Simulation summary

crystal, symmetry, case, theory, remark, result, measured
YInS2, R3m, -, r2SCANh, -, calculated lowest direct bandgap 2.767 eV, -
TaNi6In, P4/mmm, -, DFT (PBEsol), -, bulk modulus B 208 GPa, -
In4N3As, "P3m1, trigonal", -1.2% uniaxial strain along [0001], SOGGA, -, calculated bandgap energy 0.00 eV, -
zinc-blende ZnTe, -, -, DFT (r2SCAN), -, volume per atom 28.6 Å3/atom, volume 28.22 Å³/atom (diffraction)
Al2SSe2, "Imm2, orthorhombic", -, r2SCAN+D4, -, directional harmonic mean hole mass ⟨1/m_h*⟩⁻¹ 1.227 m₀, -
CrIr5, Cmmm, -, DFT (r2SCAN), without LO-TO splitting, top zone-centre optical mode 254 1/cm, -
Hg3ZnTe4, "Amm2, orthorhombic", at 1 GPa, HSE12, -, calculated lowest direct bandgap 0.705 eV, -
PbGe2, "I4_1/amd, tetragonal", -, DFT-LDA, doubtful: it includes the strain energy of another functional's geometry, heat of formation 0.23 eV atom⁻¹, -
In7Sn2, "P-31m, trigonal", -, OFR2, -, D(E) averaged from about 0.4 eV below to about 0.4 eV above E_F 0.444 states/eV per atom, -
GdRu2, "Fd-3m, cubic", -, hybrid DFT (HSE06), not the ground state, volume per atom 17.7 Å3/atom, -
Cs5HBr2F2, C2/m, -, DFT (PBEsol), -, bulk modulus B 13 GPa, -
Cs3SO4H, "P-43m, cubic", -, hybrid DFT (HSE06), without LO-TO splitting, top zone-centre optical mode 1104 1/cm, -
Mg2SeTe, "P3m1, trigonal", -, DFT-LDA, -, frequency of the lowest Γ-point optical mode (negative values denote imaginary frequencies) 45.30 1/cm, -
Ca2RhNiZn, "Imm2, orthorhombic", at 3 GPa, DFT (PBEsol), without LO-TO splitting, top zone-centre optical mode 238 1/cm, -
Y2AgAu3In2, "P-4m2, tetragonal", -, DFT (PBEsol), -, bulk modulus B 102 GPa, -
La3YSc4Sb4, "I4mm, tetragonal", +1.8% shear strain between [001] and [100], DFT (PBEsol), without LO-TO splitting, top zone-centre optical mode 239 1/cm, -